{"compound": "In3GaAl2N6", "space_group": "Cm", "system": "-2% uniaxial strain along [100]", "method": "PET-OMat-S (machine-learned potential)", "average volume per atom [Å³ per atom]": 13.3}
{"compound": "Nb₃Ta₃AsP₅", "space_group": "Cm, No. 8", "system": "-3.6% uniaxial strain along [001]", "method": "PET-MAD-S 1.6 (machine-learned potential)", "average volume per atom [Å³ per atom]": 15.9}
{"compound": "CuMgSe₂", "space_group": "P3m1, No. 156", "system": "+1.5% shear strain between [11-20] and [0001]", "method": "PBE", "DOS at the Fermi level [states/eV per atom]": 0.607, "average band velocity magnitude at E_F [10⁵ m/s]": 3.208, "strain energy per atom [meV per atom]": 0.123, "shear stress τ [GPa]": 0.110}
{"compound": "AlBNAs", "space_group": "P-6m2", "system": "at 3 GPa", "method": "PBE+D3(BJ)", "relative volume change [%]": -7.251}
{"compound": "WMoS4", "space_group": "P-6m2", "system": "-2% biaxial strain in the (0001) plane", "expt.": "unstrained WMoS4 (alloy, P63/mmc): band gap 1.4 eV (photoluminescence at ambient conditions)", "method": "HSE06", "calculated VBM–CBM gap [eV]": 1.38}
{"compound": "full-Heusler Co₂MnSi", "expt.": "saturation moment per atom 1.24 μB (L2_1)", "method": "LDA", "magnetic moment [μ_B/atom]": 1.25}
{"compound": "KBr", "space_group": "Pm-3m", "expt.": "KBr (Fm-3m): highest zone-centre phonon 115 cm⁻¹ (film, far-infrared transmission)", "method": "PBEsol", "remark": "without LO-TO splitting", "highest phonon wavenumber at q = 0 (without LO–TO splitting) [1/cm]": 92}
{"compound": "Y4O4SeTe", "space_group": "C2/m", "method": "PBEsol", "hole effective mass (harmonic mean over directions) [mₑ]": 0.404}
{"compound": "CsAgPb2Br6", "space_group": "P4/mmm", "method": "PBE+D3", "hole effective mass (harmonic mean over directions) [mₑ]": 0.342}
{"compound": "Ir₃RuO₈", "space_group": "R3̄, No. 148", "method": "SevenNet-0 (machine-learned potential)", "C44 [GPa]": 94.01, "isotropic Poisson ratio (VRH)": 0.344, "polycrystalline P-wave velocity [km/s]": 5.945, "aggregate shear-wave velocity V_S [km/s]": 2.896, "elastic-constant Debye temperature T_D [K]": 450.3}
{"compound": "NbNBr", "space_group": "Pmn2₁, No. 31", "method": "LDA", "D(E) averaged from about 0.2 eV below to about 0.2 eV above E_F [states/eV per atom]": 0.461}
{"compound": "murashkoite (iron monophosphide)", "expt.": "volume 11.80 Å³/atom (diffraction)", "method": "PBEsol", "average volume per atom [Å³ per atom]": 11.0}
{"compound": "spinel sodium tungstate", "method": "PBEsol", "hole effective mass (harmonic mean over directions) [mₑ]": 4.588}
{"compound": "NiZrP2", "space_group": "P4/nmm", "method": "PBE", "bulk modulus B [GPa]": 154}
{"compound": "HfTaC2", "space_group": "R-3m", "method": "PBE", "D(E) averaged from about 0.2 eV below to about 0.2 eV above E_F [states/eV per atom]": 0.276, "average band velocity magnitude at E_F [10⁵ m/s]": 7.530}
{"compound": "Ge₃C", "space_group": "P3m1, No. 156", "method": "vdW-DF-C09", "average volume per atom [Å³ per atom]": 17.6}
{"compound": "AlGaO₃", "space_group": "R32, No. 155", "system": "-3.6% biaxial strain in the (11-20) plane", "method": "PBEsol", "strain energy per atom [meV per atom]": 35.72, "average in-plane stress (σ_xx + σ_yy)/2 (tensile > 0) [GPa]": -17.90}
{"compound": "Zr₂SSe₃", "system": "nanosheet", "method": "HSE03", "VBM depth below vacuum [eV]": 6.91}
{"compound": "TiZrH₄", "space_group": "C2/m, No. 12", "method": "PBE", "shortest Zr–neighbor distance in the first coordination shell [angstrom]": 2.036, "first-shell Zr bond distance (max.) [angstrom]": 2.083}
{"compound": "BaCaF2Cl2", "space_group": "P4mm", "system": "-0.8% uniaxial strain along [001]", "method": "HSE06@PBE", "calculated min. direct gap [eV]": 6.534}
{"compound": "cubic ZrO2", "space_group": "Fm-3m", "expt.": "ZrO2 (monoclinic, P21/c): smallest direct gap 5.3 eV (electron energy loss spectroscopy)", "method": "GW (G0W0@PBE)", "calculated min. direct gap [eV]": 5.042}
{"compound": "Sn₃HfS₈", "space_group": "P2/m, No. 10", "method": "PBE+D3(BJ)", "average volume per atom [Å³ per atom]": 22.4}
{"compound": "GaZnHgSb₂", "space_group": "P2/m, No. 10", "method": "PBE+D3(BJ)", "calculated VBM–CBM gap [eV]": 0.00}
{"compound": "Sn₂Pb₆Se₇Te", "space_group": "Pm, No. 6", "method": "PET-OMAD-S (machine-learned potential)", "remark": "without LO-TO splitting", "highest phonon wavenumber at q = 0 (without LO–TO splitting) [1/cm]": 138}